Simulation summary

compound & space group & method & result & measured \\
\hline
monoclinic KGaZrSe4 & C2/m, #12 & HSE06 & calculated minimum direct band gap 1.75 eV; calculated band gap with SOC 1.62 eV; crystal density 4.05 g/cc; energy relative to the most stable decomposition products 84 meV per atom & - \\
trigonal Ca4Bi2O9 & P-3c1, #165 & HSE06 & calculated minimum direct band gap 3.21 eV & - \\
monoclinic CsAl2Ti2F15 & C2, #5 & HSE06 & calculated minimum direct band gap 7.17 eV & - \\
monoclinic MgZn2Be2Te5 & C2, #5 & r2SCAN & calculated minimum direct band gap 2.82 eV & - \\
BeSiAs2 & Pca21 & HSE06 & calculated minimum direct band gap 1.72 eV & - \\
hexagonal Zn2Mo3O8 & P63mc, #186 & HSE06 & calculated minimum direct band gap 2.93 eV & smallest direct gap 1.9 eV (single crystal, photoelectrochemical photocurrent spectrum) \\
monoclinic Ag2In2TeSe3 & C2, #5 & HSE06 & calculated minimum direct band gap 0.92 eV & - \\
monoclinic cobalt(III) oxide & C2/m, #12 & r²SCAN+U+rVV10 & calculated minimum direct band gap 1.84 eV & - \\
Ba10(O2)(PO4)6 & P-1 & PBE0 & calculated minimum direct band gap 5.25 eV; crystal density 4.75 g/cc; energy relative to the most stable decomposition products -6 meV per atom & - \\
CuAu-ordered InAlAs2 & P-4m2 & HSE06 & calculated minimum direct band gap 1.47 eV; calculated band gap with SOC 1.35 eV & - \\
cubic Sr4Al6O12S & I-43m, #217 & HSE06 & calculated minimum direct band gap 4.49 eV & - \\
β-gallium(II) sulfide & - & HSE06 & calculated minimum direct band gap 2.74 eV; calculated band gap with SOC 2.31 eV & smallest direct gap 2.79 eV (powder, diffuse reflectance), band gap 2.5 eV \\
monoclinic W3Se10 & C2, #5 & HSE06 & calculated minimum direct band gap 1.96 eV; calculated band gap with SOC 1.55 eV & - \\
Ca3Y2O6 & P-3m1 & HSE06 & calculated minimum direct band gap 5.82 eV & - \\
rhombohedral ScGa4N5 & R3m, #160 & HSE06 & calculated minimum direct band gap 3.10 eV; calculated band gap with SOC 3.09 eV & - \\
monoclinic RbMo2O4 & P21/m, #11 & HSE06 & calculated minimum direct band gap 0.77 eV & - \\
cubic BaSrAlTaO6 & F-43m, #216 & HSE06 & calculated minimum direct band gap 5.25 eV; calculated band gap with SOC 5.15 eV; crystal density 7.20 g/cc; energy relative to the most stable decomposition products 19 meV per atom & - \\
orthorhombic NaBaH3 & Pnma, #62 & HSE06 & calculated minimum direct band gap 3.55 eV & - \\
monoclinic Mg4ZnS5 & P2/m, #10 & HSE06 & calculated minimum direct band gap 3.59 eV & - \\
half-Heusler TiPdGe & - & HSE06 & calculated minimum direct band gap 2.01 eV; calculated band gap with SOC 0.95 eV & - \\
AgSbSiO5 & C2/c & HSE06 & calculated minimum direct band gap 2.91 eV & - \\
monoclinic CuInMo2O8 & C2/c, #15 & HSE06 & calculated minimum direct band gap 1.30 eV; calculated band gap with SOC 1.18 eV & - \\
LaYTeO6 & P321 & HSE06 & calculated minimum direct band gap 5.25 eV & - \\
triclinic Li2InGaSi2Te2Se6 & P1, #1 & HSE06 & calculated minimum direct band gap 3.07 eV; calculated band gap with SOC 2.97 eV & - \\